* TlCuHfS3 in Cmcm, orthorhombic: r²SCAN average volume per atom 21 Å³ per atom
* calcium monophosphide in P-62m, hexagonal: r²SCAN average volume per atom 24 Å³ per atom
* CaSb3O7 in Pc, monoclinic, spin-unpolarized: r²SCAN average volume per atom 15 Å³ per atom
* SrTc4As2 in Cmmm: r²SCAN average volume per atom 18 Å³ per atom
* kuksite (Pb3Zn3(TeO6)(PO4)2): HSE06 average volume per atom 14 Å³ per atom [observed: volume = 13.74 Å³/atom (293 K, diffraction)]
* In3Si23 in Pm-3n: r²SCAN average volume per atom 20 Å³ per atom
* TaRu5 in P-62m: r²SCAN average volume per atom 14 Å³ per atom
* CuTi2O2(PO4)2 in P2_1/c, monoclinic: r²SCAN+U average volume per atom 12 Å³ per atom
* CaFe2Si2 in I4/mmm, tetragonal: revTPSS average volume per atom 15 Å³ per atom
* Sc2Rh5ZnB2 in P4/mbm, tetragonal: r²SCAN+rVV10 average volume per atom 13 Å³ per atom
* BaCu in P6_3/mmc, hexagonal: r²SCAN+rVV10 average volume per atom 35 Å³ per atom
* CaCu2O4 in I4_1/a, tetragonal: r²SCAN+U+rVV10 average volume per atom 11 Å³ per atom
* Nb6MoRu in I4/mmm, tetragonal: r²SCAN+rVV10 average volume per atom 17 Å³ per atom
* Bi2O2(SO3) in P1, triclinic: r²SCANh average volume per atom 14 Å³ per atom
* ZnAl2Si in P4/mmm, tetragonal: r²SCAN+rVV10 average volume per atom 15 Å³ per atom
* Y3HgTe2 in Immm, orthorhombic: r²SCAN+rVV10 average volume per atom 29 Å³ per atom
* Nb5Ga3 in I4/mcm, tetragonal: r²SCAN average volume per atom 17 Å³ per atom [observed: volume = 16.78 Å³/atom (diffraction)]
* SrCu2GeS4 in I-42m, tetragonal: r²SCAN+rVV10 average volume per atom 20 Å³ per atom [observed: SrCu2GeS4 (P32): volume = 20.81 Å³/atom (diffraction)]
* lanthanum copper oxide in Cmce, orthorhombic: r²SCAN+U average volume per atom 14 Å³ per atom [observed: volume = 13.58 Å³/atom (diffraction)]
* BaSrCeZrO6 in P-1: r²SCAN average volume per atom 15 Å³ per atom
* SrNdAlO4 in I4mm: r²SCAN+rVV10 average volume per atom 12 Å³ per atom
* V5SiC2 in Immm, orthorhombic: r²SCAN average volume per atom 11 Å³ per atom
* B2 LiMg in Pm-3m, cubic: r²SCAN+rVV10 average volume per atom 20 Å³ per atom
* AgBi2Se3Cl in P2_1/m, monoclinic: r²SCAN+rVV10 average volume per atom 25 Å³ per atom [observed: volume = 25.25 Å³/atom (diffraction)]